First-principles data

orthorhombic BaHf2PbS4Se2 (No. 31) by HSEsol (remark: without LO-TO splitting) -> ω_max(Γ) 402 cm^-1
cubic B6Mg4O13 (No. 217), temperature: 300 by Boltzmann equation in PET-MAD, on a structure that the potential relaxed and DFT didn't -> MLIP-BTE ⟨κ_lat⟩ at room temperature 23.74 W m⁻¹ K⁻¹, MLIP-BTE lattice thermal conductivity κL in the best-conducting direction at room temperature 23.74 W m⁻¹ K⁻¹, min. principal κL (300 K, BTE, MLIP) 23.74 W m⁻¹ K⁻¹, κph anisotropy ratio (max/min, 300 K, MLFF + BTE) 1.00, MLIP-BTE average κ_lat at room temperature with no isotope scattering 24.18 W m⁻¹ K⁻¹, mean ratio of phonon linewidth to phonon frequency at room temperature from the Boltzmann equation with MLIP force constants 0.81 %
NaB12 (Fm-3m) by DFT (r2SCAN) -> calculated density 2.44 g cm⁻³, decomposition energy ΔEd (compound minus competing phases) 175 meV per atom, cohesive energy (E_coh) 5.70 eV/atom, DOS at the Fermi level 0.39 per eV per atom
NiPdO3 (R-3) by r2SCAN+U -> E_form -0.9 eV/atom
cubic MgZn3 (No. 221) by DFT (r2SCAN) -> r.m.s. velocity on the Fermi surface 14.04 10⁵ m/s, plasma frequency for light polarized along a 9.84 eV, b-axis plasma energy ħω_p 9.84 eV, plasma frequency along the c axis 9.84 eV
rhombohedral Pt2Sn5 (No. 166) by DFT (r2SCAN) -> r.m.s. velocity on the Fermi surface 7.94 10⁵ m/s, plasma frequency for light polarized along a 4.79 eV, b-axis plasma energy ħω_p 4.79 eV, plasma frequency along the c axis 5.34 eV
hexagonal Li3O2 (No. 194) by DFT (r2SCAN) -> calculated density 2.10 g cm⁻³, decomposition energy ΔEd (compound minus competing phases) 153 meV per atom, cohesive energy (E_coh) 3.73 eV/atom
orthorhombic CdCs2GeSe4 (No. 29), temperature: 300 by r2SCAN+rVV10 -> 4-phonon to total scattering rate ratio for heat-carrying modes (phonon BTE, r2SCAN, 300 K) 17.5 %, phonon MFP at 50% of cumulative κL at room temperature from the Boltzmann transport equation with r2SCAN 13.2 nm
Cu2Pd3O8 (C2/m) by Meep, on r2SCAN+U with the gap of HSE06 -> polarization extinction ratio (PER) of the wire grid at 248 nm 32.6 dB, transmittance of the wire-grid polariser at a wavelength of 248 nm 45 %
LiIn3AlGeSb3 (Cm) by Meep, on r2SCAN with the gap of HSE06 -> polarization extinction ratio (PER) of the wire grid at 365 nm 58.8 dB, transmittance of the wire-grid polariser at a wavelength of 365 nm 57 %
orthorhombic CrNi2O8W (No. 51) by DFT (r2SCAN) -> theoretical Eg 1.9 eV
InS2Tl-III, temperature: 600, bands: hse06, carriers: electrons, doping: 19 by AMSET without the carriers' screening of phonons (r2SCAN's bands fitted to HSE06's, with spin-orbit coupling) -> AMSET thermopower at n = 10¹⁹ cm⁻³ and T = 600 K -300 uV/K, AMSET-calculated power factor (PF) at 600 K, maximised over electron concentration 6.0 μW/(cm K²), maximum n-type power factor along the best axis at 600 K (AMSET) 7.7 μW/(cm K²), AMSET peak σS² along the most favourable axis divided by σS² along the least favourable axis at equal n-type doping and 600 K 3.2, maximum n-type thermoelectric figure of merit at 600 K for an assumed κL 0.29
LaP (P63/mmc) by DFT (r2SCAN) -> volume per atom 28 Å³/atom; vs observed: LaP (Fm-3m): volume = 27.18 Å³/atom (diffraction)
orthorhombic N3NaSi2 (No. 36), gap: HSE06, wavelength: 589, thickness: 500 by r2SCAN+rVV10 with independent particles and HSE06's gap -> polarization anisotropy of the absorption onset 0.16 eV, linear absorption coefficient at a wavelength of 589 nm 0.00 per μm, photovoltaic efficiency limit for an absorber thickness of 500 nm 0.0 %, independent-particle electronic dielectric constant 3.72, constringence 48.3
K2IrVO6 (Fm-3m), (210) surface by DFT (r2SCAN) -> vacuum work function 4.8 eV
monoclinic BiSbSe3 (No. 10) by r2SCAN+rVV10 -> magnetization M 0.0 μB per atom